When V_{Ti}⁰ (next to 8 Al, 2 Ta and 2 Ti) in intermetallic TiTaAl₂ in No. 12 (36-atom cell, from the pure elements) is calculated with DFT (PBE) (remark: doubtful: it includes the strain energy of another functional's geometry), the formation energy is 2.13 eV.

When NiCo₂SiGe in No. 187 is calculated with PET-OMat-S (machine-learned potential), the shear modulus (Hill average) is 66.35 GPa, the Young's modulus (Hill average) is 177.5 GPa, the elastic constant C11 is 270.1 GPa, the elastic constant C12 is 179.5 GPa, the elastic constant C13 is 109.8 GPa and the elastic constant C33 is 300.8 GPa.

When a sheet of CuSnO2 in P4mm (1 layer) is calculated with rev-vdW-DF2 (remark: doubtful), the cleavage energy is 0.28 J/m².

When Nᵢ⁰ in InAl₃N₃P in No. 8 (24-atom cell) is calculated with PBE+D3 (remark: doubtful), the density of states within about 0.4 eV of the Fermi level is 0.061 states/eV per atom.

We ran RPBE on CsCl-type AlRu and found that its density of states within about 0.2 eV of the Fermi level is 0.809 states/eV per atom and its mean Fermi velocity is 5.470 10⁵ m/s.

When In_{Pb} (next to 4 S and 2 Te) in Pb₆S₃SeTe₂ in No. 10 (1 in 12) is calculated with DFT (PBE), the lattice constant a is 7.592 Å, the lattice constant b is 4.417 Å, the lattice constant c is 10.80 Å, the mean distance from the doped site to its 6 nearest neighbours is 3.107 Å and the change in volume per atom is -0.610 %.

When Ge₂Sc₂S₅ in No. 164 is calculated with rev-vdW-DF2, the formation energy is -1.26 eV per atom.

When Ge5SSe2Te2 in Cm is calculated with DFT (PBEsol) (remark: doubtful: the gap is so narrow that the bands may be inverted), the electron effective mass is 0.12 electron masses.

We ran PBE+D3(BJ) on a 2D sheet of W₄S₃O₅ in No. 8 (1 layer) (remark: doubtful) and found that its electron affinity is 3.81 eV.

When CaZnHf₂O₄F₄ in No. 8 is calculated with DFT (PBE), the electron effective mass is 0.63 electron masses.

When the fluorite-type strontium fluoride(110) surface (10.0 Å film) is calculated with HSE06@PBE, the ionization energy is 8.22 eV. Experimentally, SrF2 (Fm-3m) has an ionisation energy of 10.96 eV (printed as work function, Fermi energy plus half the gap).

When B₂AsN in No. 115 is calculated with DFT (PBEsol), the density is 4.847 g/cm³, the mean distance to the nearest neighbour is 1.773 Å, the mean distance from As to its 4 nearest neighbours is 1.981 Å and the mean distance from N to its 4 nearest neighbours is 1.704 Å.

When a 2D sheet of WMo₂S₄Se₂ is calculated with PBE+rVV10L, the calculated band gap is 1.75 eV.

We ran HSE06 hybrid DFT on the potassium rubidium tantalum oxide KRbTa₂O₆ in No. 12 and found that its calculated band gap is 5.11 eV.

We ran MACE-MPA-0 (machine-learned potential) on Mn_{Ga} in wurtzite gallium nitride in No. 186 (1 in 18) and found that its substitution energy is 1.36 eV.

When a 2D sheet of BiSb₃S₂Te₄ is calculated with TPSS, the ionization energy is 5.16 eV.

When intermetallic NiFe in No. 66 is calculated with EAM (force field), the volume is 10.6 Å³ per atom. Experiment gives NiFe (P4/mmm) a volume of 11.49 Å³/atom (diffraction).

When the lead calcium zirconium oxide PbCaZr₂O₆ in No. 121 is calculated with r2SCAN meta-GGA, the volume is 13.6 Å³ per atom.

We ran PET-OMat-S (machine-learned potential) on the titanium cobalt germanide TiCo₆Ge₆ in No. 191 and found that its formation energy is -0.29 eV per atom.

We ran DFT (PBEsol) on Ge_{Si}⁰ (site 5 of 5) in SiGe in No. 44 (30-atom cell) and found that its mean outward shift of the defect site's first shell of neighbours is 0.039 Å and its largest shift of a host atom is 0.039 Å.

We ran DFT (PBE) on V_{S}⁰ in a sheet of MoS₂ (molybdenum disulfide) (36-atom cell) and found that its ionization energy is 5.80 eV.

When HfZrTiWSi₈ in No. 3 is calculated with SCAN (remark: doubtful: it includes the strain energy of another functional's geometry), the energy of mixing from Hf2TiWSi8 and Zr2TiWSi8 in the C222 structure is 0.312 meV/atom.

We ran DFT (PBEsol) on Ca6Ge2SO in C2/m and found that its hole mass (harmonic mean over directions) is 0.170 m_e, its shear modulus (Hill average) is 23.74 GPa, its Young's modulus (Hill average) is 61.53 GPa, its highest zone-centre vibration of the computed cell is 343.1 cm⁻¹, its Poisson's ratio (Hill average) is 0.296 and its longitudinal speed of sound in a polycrystal is 5.195 km/s.

When a neutral Sb vacancy in AlSb in F-43m (32-atom cell) is calculated with r²SCAN+D4 (remark: doubtful), the net spin moment of the cell is 1 μB.

When the TiGe₂O₆(001) surface in No. 5 (5.8 Å film) is calculated with DFT (PBEsol), the calculated band gap is 2.38 eV.

We ran DFT-LDA on V_{O}⁰ (next to 2 Ga and 1 Sc) in scandium gallium oxide ScGa₃O₆ in No. 8 (30-atom cell) and found that its calculated widest gap near the Fermi level is 1.583 eV and its calculated gap between filled and empty levels is 1.583 eV.

We ran HSE06 hybrid DFT on Ga_{Zn} (4-fold site) in tetragonal zinc orthotitanate (1 in 8) and found that its calculated gap between filled and empty levels is 0.975 eV.

We ran PBEsol+D3(BJ) on a 2D sheet of Sn₂AsPCl₂ in No. 6 (2 layers) (remark: doubtful) and found that its electron affinity is 4.03 eV.

We ran DFT (PBE) on a (100)-oriented slab of titanium nickel silicide TiNiSi₂ (about 8 Å thick (on the ordered crystal's own axes), with Ta for the outermost Ti) and found that its work function is 4.43 eV.

We ran PBEsol+D3 on beta-tin nitride (remark: doubtful: it includes the strain energy of another functional's geometry) and found that its formation energy is 0.13 eV per atom.

We ran RPBE on stishovite (silica) in No. 136 and found that its calculated band gap is 5.11 eV. In experiments on it, the optical gap is 8.75 eV (single crystal, 290 K, optical absorption threshold).

When Cu2AlN2I in I-4m2 is calculated with DFT (PBE), the lattice constant a is 3.820 Å, the lattice constant c is 11.33 Å, the density is 6.207 g/cm³, the mean distance to the nearest neighbour is 2.157 Å and the shortest distance between two atoms is 2.002 Å.